First-principles data

- In2GaSb3 (space group P3m1): PBE+D3(BJ) (remark: doubtful) N(E) within ~0.2 eV of EF 0.034 states/eV per atom
- RuCo₂Al (space group Fm-3m): DFT (PBEsol) N(E) within ~0.2 eV of EF 0.781 states/eV per atom, Fermi velocity averaged over the Fermi surface 2.910 10⁵ m/s, DOS spin polarization near EF -23.27 %, Voigt–Reuss–Hill shear modulus 85.46 GPa, modulus of elasticity (Hill average) 226.6 GPa, elastic stiffness coefficient c11 269.9 GPa
- PdNiGe₂ (space group Pmn2₁), -0.5% uniaxial strain parallel to [001]: DFT-LDA N(E) within ~0.2 eV of EF 0.327 states/eV per atom
- AlMoCo₄ (space group F-43m): LDA (VWN) N(E) within ~0.2 eV of EF 1.394 states/eV per atom, largest single-site spin moment (m_max) 0.000 μ_B
- TiN: rSCAN N(E) within ~0.2 eV of EF 0.395 states/eV per atom, Fermi velocity averaged over the Fermi surface 7.491 10⁵ m/s
- MnRuCo₂Pb₂ (space group P-3m1), +1.5% uniaxial strain parallel to [1-100]: DFT (PBE) N(E) within ~0.2 eV of EF 0.595 states/eV per atom, DOS spin polarization near EF 13.19 %, largest single-site spin moment (m_max) 3.493 μ_B, E(ε) − E(0) 1.314 meV/atom, uniaxial stress (+ tensile, − compressive) 1.806 GPa
- WMo₃N₄ (space group P-6m2): DFT (PBE) N(E) within ~0.2 eV of EF 0.369 states/eV per atom
- TaNbMn2Ru4 (space group R-3m), -2% biaxial strain in the (0001) plane: DFT (PBE) N(E) within ~0.2 eV of EF 0.742 states/eV per atom, DOS spin polarization near EF 69.69 %, largest single-site spin moment (m_max) 3.423 μ_B, E(ε) − E(0) 16.47 meV/atom, average in-plane normal stress (+ tensile, − compressive) -8.958 GPa
- Te (space group Pm-3m): DFT-LDA N(E) within ~0.2 eV of EF 0.543 states/eV per atom, Fermi velocity averaged over the Fermi surface 16.17 10⁵ m/s
- Pt (space group Fm-3m): DFT (PBE) N(E) within ~0.2 eV of EF 1.891 states/eV per atom, Fermi velocity averaged over the Fermi surface 4.009 10⁵ m/s, Voigt–Reuss–Hill shear modulus 62.55 GPa, modulus of elasticity (Hill average) 173.3 GPa, elastic stiffness coefficient c11 316.4 GPa, elastic stiffness coefficient c12 221.2 GPa; vs measured: shear modulus = 61 GPa (polycrystal, 291 K, pure, cast), Young's modulus = 170 GPa (polycrystal, wire), C11 = 358 GPa (extrapolated to 0 K), C12 = 254 GPa (extrapolated to 0 K)
- Ta₂CSi (space group R-3m): revPBE N(E) within ~0.2 eV of EF 0.668 states/eV per atom, Fermi velocity averaged over the Fermi surface 5.057 10⁵ m/s
- GeSi₃C₄ (space group Pmm2), (001)-plane biaxial strain: -1%: DFT-LDA N(E) within ~0.2 eV of EF 0.182 states/eV per atom, E(ε) − E(0) 2.841 meV/atom, average in-plane normal stress (+ tensile, − compressive) -4.290 GPa